First-principles data

HSE06@PBE predicts that GeSi2N4 [P21/m] (+3% biaxial strain in the (001) plane) has a calculated bandgap energy of 4.76 eV.
vdW-DF-cx predicts that orthorhombic ordered W$_{0.5}$Mo$_{0.5}$S$_{0.5}$Te$_{1.5}$ [Pmc2$_1$, orthorhombic] (biaxially strained by +2% in the (001) plane) has a m$_h$* (harmonic average over directions) of 1.258 m_0.
GGA-PBE gives GeSi3O8 [C2/m] an average volume per atom of 8.5 A^3/atom.
GGA-PBEsol predicts that monoclinic YGaAl$_2$N$_4$ [C2/m, monoclinic] (ε_[100] = -1%, uniaxial) has a calculated bandgap energy of 1.81 eV.
PET-MAD-S 1.6 (machine-learned potential) gives InGaAl2Sb4 [P3m1] (-2% biaxial strain in the (0001) plane) (remark: without LO-TO splitting) a maximum zone-center phonon frequency (no LO-TO splitting) of 329 1/cm.
GGA-PBE gives hexagonal VNbS$_4$ [P$\bar{6}$m2, hexagonal] a magnetic moment per atom of 0.16 μ_B/atom.
vdW-DF-cx gives tetragonal SrLaGaO$_4$ [I4mm, tetragonal] ((110) plane strained biaxially by +1.5%, remaining dimensions unchanged) an energy relative to the unstrained structure of 6.515 meV/atom and an average in-plane normal stress (+ tensile, − compressive) of 4.976 GPa.
vdW-DF-C09 gives Nb3Al3C5 [P63/mmc] (at 5 GPa) a calculated bandgap energy of 0.00 eV.
MACE-MPA-0 (machine-learned potential) gives tetragonal K$_2$PtH$_4$ [I4/mmm, tetragonal] an average volume per atom of 18.7 A^3/atom.
GGA-PBEsol gives monoclinic LuScSi$_2$O$_7$ [C2, monoclinic] (biaxially strained by +1.2% in the (100) plane) an electron effective mass m* of 2.12 m_0.
GGA-PBE gives Cd2TeSe [P-4m2] (-1.5% biaxial strain in the (001) plane) a lowest optical-branch frequency at the BZ center (negative for an imaginary mode) of 37.36 1/cm.
GGA-PBEsol gives rhombohedral ordered GeTe$_{0.25}$Se$_{0.75}$ [R3m, rhombohedral] (external pressure of 4 GPa) an a-axis length of 7.828 Å, a lattice parameter c of 9.686 Å, a ρ$_{calc}$ of 6.348 g/cm³, an average nearest-neighbor distance of 2.675 Å, a minimum first-shell coordination distance d$_{min}$ of Ge of 2.664 Å and a first-shell Ge bond distance (max.) of 2.899 Å.
HSE03 predicts that tetragonal ordered Ba$_{0.5}$Ca$_{0.5}$TiO$_3$ [I$\bar{4}$2m, tetragonal] has a calculated minimum direct energy gap of 3.279 eV.
LDA predicts that ilmenite-type MnGeO$_3$ (ε_[0001] = -3.6%, uniaxial) has a calculated minimum direct energy gap of 1.018 eV.
MACE-MPA-0+D3(BJ) (machine-learned potential) gives Al4TeSeS2 [P3m1, No. 156] (on the lattice of Ga4TeSeS2) an elastic stiffness c44 of 12.79 GPa.
HSE predicts that monoclinic ordered Hf$_{0.5}$Zr$_{0.5}$O$_2$ [Pc, monoclinic] (ε_[001] = -2.4%, uniaxial) has a calculated minimum direct energy gap of 5.890 eV.
LDA (VWN) predicts that trigonal Sn$_3$MoS$_2$Se$_6$ [P3m1, trigonal] has a calculated bandgap energy of 0.00 eV.
rev-vdW-DF2 predicts that monoclinic AlB$_4$N$_5$ [Cm, monoclinic] has an a-axis length of 9.836 Å, a length of lattice vector b of 2.605 Å, a lattice parameter c of 8.253 Å, a ρ$_{calc}$ of 2.518 g/cm³, an average nearest-neighbor distance of 1.468 Å and a cell angle beta (conventional cell) of 119.0 deg.
GGA-PBEsol gives Ga5P2As3 [R3m] an average volume per atom of 21.6 A^3/atom.
GGA-PBE gives monoclinic Li$_4$Nb$_3$Mn$_3$Te$_2$O$_{16}$ [Cm, monoclinic] (ε_[010] = +2.4%, uniaxial) (remark: not the ground state) an electron effective mass m* of 2.11 m_0.
Measurements on TiO2 (P42/mnm) find a volume of 10.41 Å³/atom (diffraction). GGA-PBEsol predicts that trigonal TiO$_2$ [P3$_2$21, trigonal] has an average volume per atom of 19.7 A^3/atom.
r2SCAN+rVV10 gives rhombohedral Sc$_2$Y$_2$AlN$_5$ [R3m, rhombohedral] a calculated minimum direct energy gap of 1.383 eV.
SevenNet-l3i5 (machine-learned potential) predicts that monoclinic Pd$_3$PtGe$_2$V$_2$ [Pm, monoclinic] has a lowest optical-branch frequency at the BZ center (negative for an imaginary mode) of 52.82 1/cm.
GGA-PBE predicts that spinel MnRh$_2$O$_4$ ([001]–[110] shear strain: +4.5%) has an average nearest-neighbor distance of 2.050 Å, a minimum first-shell coordination distance d$_{min}$ of O of 2.037 Å and a first-shell O bond distance (max.) of 2.077 Å.
r2SCAN+rVV10 predicts that hexagonal ordered Mo$_{0.5}$W$_{0.5}$SSe [P$\bar{6}$m2, hexagonal] has a m$_h$* (harmonic average over directions) of 0.711 m_0.
HSE gives CdHgTe2 [P-4m2] (-1% biaxial strain in the (100) plane) a calculated minimum direct energy gap of 0.592 eV.
PW91 gives hexagonal TiMoN$_2$ [P$\bar{6}$, hexagonal] a calculated bandgap energy of 0.00 eV.
r²SCAN predicts that La3GdPt4Bi4 [P-43m] (+1.5% uniaxial strain along [001]) has a maximum local spin moment of 7.055 μB.
As measured, CsCl (Fm-3m) has a density of 3.23 g/cm³ (halite type, high-temperature phase) and a = 7.1 Å (rock-salt, high-temperature phase, above 445 C). GGA-PBE gives NaCl-type CsCl a ρ$_{calc}$ of 3.157 g/cm³, an average nearest-neighbor distance of 3.538 Å, an a-axis length of 7.076 Å and an avg. NN distance at the Cs site (6 neighbors) of 3.538 Å.
GGA-PBEsol gives m-LaNbO$_4$ (biaxially strained by -1% in the (010) plane) an energy relative to the unstrained structure of 2.405 meV/atom and an average in-plane normal stress (+ tensile, − compressive) of -2.760 GPa.
GFN1-xTB (tight binding) predicts that monoclinic ordered In$_{0.5}$Ga$_{0.375}$Sc$_{0.125}$N [Pm, monoclinic] has a bulk modulus B of 87 GPa.
When Si (Fd-3m) is measured, the volume is 20.02 Å³/atom (298 K, diffraction). PET-MAD-S 1.6 (machine-learned potential) predicts that open-framework Si (Si24) has an average volume per atom of 21.8 A^3/atom.